DFT results

crystal, symmetry, case, functional, remark, result, experimental value
tellurium (Te), "C2/m, #12", -, GGA-PBEsol, -, mean atomic volume 31.0 Å³ per atom, Te (P3221): volume 33.77 Å³/atom (diffraction)
CSi3, P3m1, -, PET-OMAD-S (machine-learned potential), without LO-TO splitting, highest-frequency Γ mode without LO–TO splitting 701 cm^-1, -
Ta2ZrHfSi4, "Pm, #6", -, DFT-LDA, -, density of states within about 0.2 eV of the Fermi energy 0.394 states/eV per atom, -
PbMgO2, "Amm2, #38", -, GGA-PBEsol, -, electron band mass 0.40 mₑ, -
AlCo8Zr3, "R3m, #160", -1.2% uniaxial strain along [0001], GGA-PBE, -, mean strain normal to the load axis 0.377 %, -
In2TeSe, -, "2D sheet, +1.5% biaxial strain in its plane", GGA-PBEsol, doubtful, E_vac − E_CBM 4.64 eV, -
CsAg2Cl3, Cmcm, -, GGA-PBEsol, -, calculated minimum direct energy gap 2.331 eV, -
Hg2MgPAs, "P3m1, #156", -, DFT-LDA, -, mean atomic volume 20.8 Å³ per atom, -
V2TiHfO8, "Pm, #6", "+2.4% biaxial strain in the (010) plane, other dimensions held", GGA-PBEsol, -, magnetic moment per atom 0.17 μB per atom, -
AlYSc2N4, "Cm, #8", on the lattice of Sc2AlInN4, DFT-LDA, doubtful: the gap is so narrow that the bands may be crossed or inverted, calculated minimum direct energy gap 1.103 eV, -
TlSe-type GaInSe2, -, +1.5% biaxial strain in the (110) plane, WC, -, strain energy 2.199 meV/atom; mean in-plane stress (negative in compression) 1.049 GPa, -
platinum diselenide (PtSe2), -, "2D sheet, -2% biaxial strain in its plane", r²SCAN, -, ionisation energy 5.86 eV, -
MoTiN2, "P-6m2, #187", -0.8% biaxial strain in the (0001) plane, GGA-PBEsol, -, mean atomic volume 9.5 Å³ per atom, -
ScAlO3, R32, +2% biaxial strain in the (0001) plane, PET-OMAD-S+D3(BJ) (machine-learned potential), -, mean atomic volume 10.1 Å³ per atom, unstrained ScAlO3 (Pnma): volume 9.30 Å³/atom (diffraction)
Cr2BiTlO6, "Pmm2, #25", -, GGA-PBEsol, -, mean atomic volume 12.7 Å³ per atom, -
In2GaSb3, I-4m2, -, GGA-PBE, -, mean atomic volume 34.3 Å³ per atom, -
hexagonal NiSe, P63/mmc, -, DFT-LDA, doubtful: it includes the strain energy of another functional's geometry, ΔHf -0.28 eV/atom, NiSe (phase not stated): formation enthalpy -14.1 kcal/mol (298 K)
MgBr2, R-3m, -, PBE+D3(BJ), -, crystallographic density Dx 3.863 g/cc; mean NN distance 2.670 Å; cell length a 3.814 Å; unit cell dimension c 18.85 Å; mean distance d_avg of the 3 nearest atoms from the Br site 2.670 Å, MgBr2 (P-3m1): density 3.72 g/cm³ (given as specific gravity)
8H-zinc sulfide, "P63mc, #186", -4.5% biaxial strain in the (0001) plane, PBEsol+D3(BJ), -, mean atomic volume 17.6 Å³ per atom, "unstrained ZnS (8-layer polytype, P63mc): volume 19.71 Å³/atom (diffraction)"
Sn3Ge4Si3, Cm, "-3% biaxial strain in the (001) plane, other dimensions held", DFT-LDA, -, density of states within about 0.2 eV of the Fermi energy 0.088 states/eV per atom; strain energy 23.47 meV/atom; mean in-plane stress (negative in compression) -5.446 GPa, -
ZnPtGd, "Pnma, #62", -, PBE+U, -, mean atomic volume 20.3 Å³ per atom, -
Sn2Au3Ag3, "P-6m2, #187", -, r²SCAN, -, ΔHf -0.01 eV/atom, -
Cd2SSe, "P3m1, #156", +0.75% uniaxial strain along [0001], Stillinger-Weber (force field), -, lowest Γ-point phonon frequency excluding acoustic modes (imaginary reported as negative) 84.39 cm^-1, -
HfZrTiN3, P3m1, -2% uniaxial strain along [0001], DFT-LDA, -, density of states within about 0.2 eV of the Fermi energy 0.332 states/eV per atom, -
TiReS3Se, P3m1, -, PBE+D3(BJ), -, magnetic moment per atom 0.06 μB per atom, -
TiSi2O6, C222, "-2.4% uniaxial strain along [010], other dimensions held", HSEsol, -, calculated minimum direct energy gap 6.043 eV, -
SnGeS2, -, 2D sheet, r²SCAN, -, calculated band gap 1.75 eV, -
PbGa2MnO6, "P-6m2, #187", -, revTPSS, doubtful: it includes the strain energy of another functional's geometry, ΔHf -1.20 eV/atom, -
manganese selenate (MnSeO4), "Cmcm, #63", no spin, PBE+U, doubtful: it includes the strain energy of another functional's geometry, energy difference ΔE with respect to the ferromagnetically initialised state 3945 meV per Mn atom, -
SnGeO4, Cmmm, -, GW (G0W0 from PBE), -, calculated minimum direct energy gap 2.662 eV, -
Sn5S2Se3, C2/m, -, MACE-MPA-0 (machine-learned potential), -, mean atomic volume 26.7 Å³ per atom, -
SnGeSi2O8, Pmmm, -, rigid-ion Morse (force field), -, mean atomic volume 9.5 Å³ per atom, -